First-principles data

Formula & Symmetry & System & Theory & Remark & Result & experiment \\
\hline
cubic KTaO$_{3}$ & - & starting from the Pm-3m structure & PET-OMAD-S (machine-learned potential) & - & V/N 12.7 Å^3/atom & volume = 12.69 Å³/atom (298 K, diffraction) \\
ZnGeN2 & R-3m & on the lattice of ZnSiN2 & GLLB-SC & - & theoretical smallest direct gap 2.805 eV & unstrained ZnGeN2 (Pna21): band gap = 3.2 eV (powder, diffuse reflectance at room temperature) \\
SiGe & Pmma & - & PBEsol on HSE06 bands+SOC & doubtful & direction-averaged μ$_{e}$ at 300 K 636.6 cm2/V·s; electron mobility (strain-plane average, 300 K) 745.1 cm2/V·s; electron mobility perpendicular to the strained plane at 300 K 419.7 cm2/V·s; hole mobility μ$_{h}$ at 300 K (averaged over directions) 2645 cm2/V·s; hole mobility at 300 K averaged over directions in the strained plane 3621 cm2/V·s; μ$_{p}$ normal to the strained plane at 300 K 694.5 cm2/V·s & - \\
tetragonal LaPbO$_{2}$Br & I4mm & - & MACE-MPA-0 (machine-learned potential) & - & incompressibility 36 GPa & - \\
Mg2Pd3Sb & P-3m1 & +1.2% biaxial strain in the (0001) plane & HSEsol & doubtful & strain energy per atom 3.588 meV atom⁻¹ & - \\
Hf2VPt & Fm-3m & - & PBEsol+DMFT & - & largest long-lived d-shell local moment in the paramagnetic state 1.293 Bohr magnetons; largest instantaneous d-shell magnetic moment 2.201 Bohr magnetons; quasiparticle mass enhancement 1/Z 2.068 & - \\
YGaAl3N5 & Imm2 & +0.5% biaxial strain in the (100) plane & DFT (PBEsol) & - & strain energy per atom 0.680 meV atom⁻¹; direction-averaged in-plane stress σ$_{ip}$ (positive for tension) 1.819 GPa & - \\
Ru4CuAl5 & P-6m2 & - & hybrid DFT (HSE06) & - & density of electronic states g(E) within roughly 0.2 eV on either side of the Fermi level 0.331 states/eV per atom & - \\
tetragonal AlBN$_{2}$ & P-4m2 & +1.5% shear deformation between [100] and [001] & hybrid DFT (HSE06) & - & theoretical smallest direct gap 4.444 eV & - \\
cubic Co$_{8}$N & Fm-3m & - & DFT (LDA) & - & total magnetic moment per atom 1.18 Bohr magnetons per atom & - \\
monoclinic Pd$_{4}$AuSn & C2/m & - & HSEsol & - & theoretical band-gap energy 0.00 eV & - \\
trigonal AcCuSeO$_{6}$ & P312 & - & DFT (PBEsol) & - & G$_{H}$ 52.00 GPa; Young's modulus (Voigt–Reuss–Hill average) 138.5 GPa; elastic stiffness coefficient c$_{11}$ 225.9 GPa; elastic stiffness coefficient c$_{12}$ 113.7 GPa; elastic stiffness coefficient c$_{13}$ 92.68 GPa; elastic stiffness coefficient c$_{33}$ 194.7 GPa & - \\
Ba2SrInC & P4/mmm & on the lattice of Ba2SrInO & DFT (r2SCAN) & - & density of electronic states g(E) within roughly 0.2 eV on either side of the Fermi level 1.536 states/eV per atom; ħω_p (directional average) 4.382 eV; Drude ħω_p (ab-plane component) 4.429 eV; bare c-axis plasma frequency ω$_{p}$,c 4.285 eV; product of resistivity and electron mean free path, averaged over directions 10.82 10⁻¹⁶ Ω m²; basal-plane resistivity scaling figure of merit (ρ$_{0λ}$) 10.98 10⁻¹⁶ Ω m² & - \\
tetragonal ZrW$_{2}$Mo$_{5}$ & I4/mmm & - & DFT (PBEsol) & - & elastic stiffness coefficient c$_{33}$ 443.3 GPa; elastic stiffness coefficient c$_{44}$ 94.22 GPa; Poisson's ratio (Hill) 0.311; longitudinal sound speed in the polycrystalline material 5.757 km/s; polycrystalline transverse sound velocity 3.014 km/s; θ$_{D}$ from the mean sound velocity 398.8 K & - \\
cubic Cs$_{2}$PdH$_{6}$ & Fm-3m & - & HSE03 & - & theoretical smallest direct gap 4.157 eV & - \\
c-BP & - & -1.2% isotropic strain within the (111) plane & DFT (r2SCAN) & - & unit-cell edge length a 4.499 angstrom; mass per unit volume 3.048 g/cm3; ⟨d$_{NN}$⟩ 1.944 angstrom; shortest bond length from B to its first coordination sphere 1.944 angstrom; longest B bond length in the first coordination shell 1.961 angstrom; perpendicular strain ε$_{⊥}$ along the (111) normal 0.212 % & unstrained BP (sphalerite, F-43m): density = 2.97 g/cm³ (theoretical (X-ray) density); unstrained BP (zincblende, F-43m): a = 4.54 Å (298 K) \\
WMo7 & I4/mmm & - & EAM (force field) & - & V/N 15.7 Å^3/atom & - \\
orthorhombic Ti$_{3}$Cu & Immm & - & EAM (force field) & - & incompressibility 110 GPa & - \\
stannite Cu2ZnGeSe4 & I-42m & -1.2% uniaxial strain along [100] & hybrid DFT (HSE06) & - & V/N 22.0 Å^3/atom & unstrained Cu2ZnGeSe4 (I-42m): volume = 21.73 Å³/atom (diffraction) \\
monoclinic La$_{2}$Al$_{2}$Se & C2/m & - & TASK & - & density of electronic states g(E) within roughly 0.4 eV on either side of the Fermi level 0.348 states/eV per atom & - \\
tetragonal LaSb$_{2}$O$_{4}$I & P4/mmm & - & DFT (r2SCAN) & without LO-TO splitting & highest Γ-point phonon frequency 511 cm-1 & - \\
Ge2As2Te5 & P-3m1 & -0.75% uniaxial strain along [11-20] & DFT (LDA) & - & strain energy per atom 0.389 meV atom⁻¹; stress along the uniaxial loading direction (positive for tension) -0.637 GPa & - \\
Na2Ni3Se4 & Fmmm & - & r2SCAN+rVV10 & - & V/N 19.8 Å^3/atom & - \\
rhombohedral In$_{4}$BSb$_{5}$ & R3m & - & SevenNet-0 (machine-learned potential) & without LO-TO splitting & highest Γ-point phonon frequency 438 cm-1 & - \\
TeS2 & C2 & at 3 GPa & PBEsol on HSE06 bands+SOC & - & direction-averaged μ$_{e}$ at 300 K 70.59 cm2/V·s; hole mobility μ$_{h}$ at 300 K (averaged over directions) 151.0 cm2/V·s & - \\
trigonal Al$_{3}$NP$_{2}$ & P3m1 & - & hybrid DFT (HSE06) & - & unit-cell edge length a 3.604 angstrom; unit cell dimension c 8.960 angstrom; mass per unit volume 2.584 g/cm3; ⟨d$_{NN}$⟩ 2.127 angstrom; shortest bond length from P to its first coordination sphere 2.279 angstrom; longest P bond length in the first coordination shell 2.347 angstrom & - \\
V6Cr3Mo & Amm2 & - & MS2 & - & density of electronic states g(E) within roughly 0.4 eV on either side of the Fermi level 1.181 states/eV per atom & - \\
MgCd2Se3 & Cmc21 & - & DFT (PBEsol) & - & V/N 27.4 Å^3/atom & - \\
half-Heusler HfPtPb & - & - & DFT (PBEsol) & - & formation energy per atom -0.68 eV per atom & - \\
monoclinic Ti$_{3}$S$_{2}$O$_{4}$ & C2/m & - & rVV10 & doubtful & m$_{e}$* 2.04 m_0 & - \\
trigonal HfZr$_{2}$C$_{3}$ & P3m1 & +1.6% isotropic strain within the (0001) plane & DFT (PBEsol) & - & V/N 16.1 Å^3/atom & - \\
trigonal La$_{2}$SeSHF & P3m1 & SL with (m, n) = (1, 1) & hybrid DFT (HSE06) & - & theoretical band-gap energy 2.79 eV & - \\